Computed values

When CoHfRuSc (F-43m) is calculated with HISS+SOC, the density of states within about 0.2 eV of the Fermi level is 0.130 states/eV per atom.
We ran HSE06 on Cu2HgSSe3Ti (Cm) and found that its computed band gap is 0.98 eV.
We ran r2SCAN+rVV10 on MgCdGe2P4 (I-4) (on the lattice of MgCdSi2P4) and found that its computed band gap is 1.53 eV.
We ran PBEsol on AuMoV2 (P4/mmm) and found that its volume is 14.5 Å³ per atom.
When Ti4Rh (R-3m) is calculated with HSE06, the density of states within about 0.2 eV of the Fermi level is 0.698 states/eV per atom.
When Cu7In (Fm-3m) is calculated with PET-MAD-S 1.6 (machine-learned potential), the bulk modulus is 124 GPa.
We ran HSE06 on ordered Ga0.4Al0.6N (R3m) (-3.6% biaxial strain in the (0001) plane, other dimensions held) and found that its computed band gap is 4.12 eV. Experimentally, Ga0.4Al0.6N (alloy, wurtzite, P63mc) has a band gap of 4.72 eV (film, 295 K, optical transmission).
We ran HSE06 on FeNbV (Imma) and found that its volume is 13.5 Å³ per atom.
When AuCuSn (I4/mmm) (+4.5% uniaxial strain along [110]) is calculated with AM05 (remark: doubtful), the energy relative to the unstrained cell is 7.482 meV/atom.
We ran LDA on CaMgIn (P4/nmm) (at 2 GPa) and found that its density of states within about 0.2 eV of the Fermi level is 0.411 states/eV per atom.
We ran LDA on AlO6PbSnTi (Pm) (remark: doubtful: it includes the strain energy of another functional's geometry) and found that its formation energy is -2.45 eV per atom.
When MgNb2Ni3 (P4/mmm) (+1.6% biaxial strain in the (001) plane) is calculated with r2SCAN+rVV10, the computed band gap is 0.00 eV.
We ran rVV10 on Ag2BiBr3Cl3Na (P1) and found that its computed band gap is 2.29 eV.
When O4PdSr2 (Cmmm) is calculated with PBEsol, the lowest optical phonon at the zone centre (negative if imaginary) is 93.99 cm⁻¹.
When Ag2SrTe2 (P-3m1) is calculated with evGW0@PBEsol, the computed smallest direct gap is 1.671 eV.
When ThCr2Si2-type Co2LaP2 (at 6 GPa) is calculated with AM05 (remark: doubtful: it relaxed to a cell whose proportions differ from the given one's by over 8%), the magnetic moment is 0.28 μB per atom. Experimentally, Co2LaP2 (I4/mmm) at ambient pressure has a saturation moment per atom of 0.16 μB.